Simulation summary

In2PBr (Pmn21, no. 31), (100) facet, slab thickness = 6.2 Å / PBEsol / mean distance to the closest neighbouring atom 2.697 angstrom / height difference between the highest and lowest nuclei in the film 5.443 angstrom / separation of the closest pair of atoms 2.651 angstrom
PbCdSSe (R3m, no. 160), (11-20) facet, slab thickness = 8.1 Å / HSE06@PBE / calculated bandgap energy 1.89 eV
In3AsSb2 (P3m1, no. 156), (11-20) facet, slab thickness = 4.5 Å / LDA / electron affinity 3.77 eV
WNbS4 (R3m, no. 160), neutral V(S) (site 1 of 4), 24-atom host supercell / vdW-DF / density of states within about 0.4 eV of the Fermi energy 0.419 states/eV per atom
ordered InP0.6Sb0.4 (Imm2, no. 44) / PET-OMAD-S (machine-learned potential) / lowest zone-center optical phonon frequency (negative if imaginary) 31.68 cm⁻¹
Rb2SeBr6 (I4/mmm, no. 139) / PBE / atomic volume 35.5 Å3/atom
Pd2LaSb2 (P4/nmm, no. 129) / PBEsol / atomic volume 22.4 Å3/atom
MoSi2-type Ti2Pd (I4/mmm), (110) surface, 11.0 Å film / LDA (remark: doubtful: it includes the strain energy of another functional's geometry) / γ_surf 2.39 J m⁻²
SnPbS2 (Amm2, no. 38), neutral V(Pb), relative to the pure elements, supercell of 24 atoms / r2SCAN / formation enthalpy 2.07 eV
wurtzite indium monophosphide, (11-20) facet, slab thickness = 4.2 Å / HSE06@PBE / calculated bandgap energy 2.70 eV; vs experiment: InP (P63mc): band gap 1.42 eV (nanostructure, 300 K, photoluminescence)
wurtzite AlP (P63mc), (10-10) surface, 10.1 Å film / HSE06 / VBM depth below vacuum 6.18 eV
ordered Ta0.25Nb0.75N (P-6m2, no. 187), S(N) (next to 6 Nb), on 1 of 16 sublattice sites / PBEsol / substitutional energy 2.29 eV
vacancy-ordered double perovskite rubidium hexabromostannate(IV) (Fm-3m, no. 225), In(Sn), on 1 of 4 sublattice sites / r2SCAN / substitutional energy 0.78 eV
TaSi3C2Ge2 (Pm) / PBE / unit-cell edge length a 5.128 angstrom / unit cell dimension b 2.994 angstrom / lattice constant c 7.624 angstrom
Al2O3 (aluminum(III) oxide) (R3m, no. 160), (11-20) facet, slab thickness = 10.6 Å / PBEsol / γ_surf 1.61 J m⁻²; vs experiment: Al2O3 (phase not stated): mean surface energy 0.9 J/m²
RuNiCo (Imm2, no. 44), (010) facet, slab thickness = 5.3 Å / LDA (remark: doubtful: it includes the strain energy of another functional's geometry) / γ_surf 3.59 J m⁻²
Co2PdS4 (Fd-3m, no. 227) / PET-OMat-S (machine-learned potential) / atomic volume 15.7 Å3/atom
ordered W0.5Mo0.5N (Cmce, no. 64), neutral V(Mo), relative to the pure elements, supercell of 32 atoms / PBE / formation enthalpy 0.45 eV
ordered Sn0.125Si0.875C (Cm, no. 8), neutral V(Si) (site 5 of 7), relative to the pure elements, supercell of 32 atoms / TPSS (remark: doubtful: it includes the strain energy of another functional's geometry) / formation enthalpy 6.96 eV
B2 GaIr / r2SCAN (remark: doubtful: it includes the strain energy of another functional's geometry) / ΔEf -0.44 eV per atom; vs experiment: formation enthalpy -86.6 kJ/mol, or -0.4488 eV/atom (298 K, direct synthesis calorimetry)
GaAlSbBi (R3m, no. 160) / PBE / compression modulus 41 GPa
ε-GaTe (P-6m2), sheet, 2 layers / vdW-DF2 (remark: doubtful) / electron affinity 4.06 eV
HfCo2Si2 (I4/mmm, no. 139), (100) facet, slab thickness = 5.5 Å / SevenNet-l3i5 (machine-learned potential) / γ_surf 2.19 J m⁻²
Li2TaNbO6 (R3), Zn substituting for Li (site 1 of 2), 1 in 8 / BLYP (remark: doubtful) / net magnetic moment of the simulation cell (spin only) 0.090 μB / largest local spin magnetic moment μ_spin 0.017 μB
ordered Sn0.5Ge0.5Se (Cmc21, no. 36), (110) facet, slab thickness = 8.3 Å / r2SCAN / mean distance to the closest neighbouring atom 2.604 angstrom / height difference between the highest and lowest nuclei in the film 8.551 angstrom / separation of the closest pair of atoms 2.515 angstrom
V2S2SeTe (P3m1) / PBE+D3(BJ) / density of states within about 0.4 eV of the Fermi energy 0.590 states/eV per atom / electron spin polarization in an energy window around EF -23.58 % / largest local spin magnetic moment μ_spin 0.770 μB
Cu2NiCo3 (C2/m, no. 12) / PBE / separation of the closest pair of atoms 2.450 angstrom
Mo (molybdenum), (110) facet, slab thickness = 19.8 Å / LDA / γ_surf 3.36 J m⁻²; vs experiment: Mo (Im-3m): mean surface energy 1.96 J/m² (solid at melting point)
PbSrBa2F4Cl2I2 (Pm, no. 6) / PBE+D3(BJ) (remark: doubtful) / hole eff. mass (directional harmonic avg.) 1.277 m_0
ordered Hf0.5Ti0.5Si (P21/m, no. 11), (110) facet, slab thickness = 9.0 Å / PBE / γ_surf 2.07 J m⁻²
Y2O3 (yttrium sesquioxide) (P21/m, no. 11) / r2SCAN / atomic volume 13.7 Å3/atom; vs experiment: Y2O3 (Ia-3): volume 14.87 Å³/atom (diffraction)
Ga4Se3S (P3m1), Te substituting for Se (site 2 of 3), 1 in 12 / LDA (remark: doubtful: it includes the strain energy of another functional's geometry) / substitutional energy 0.69 eV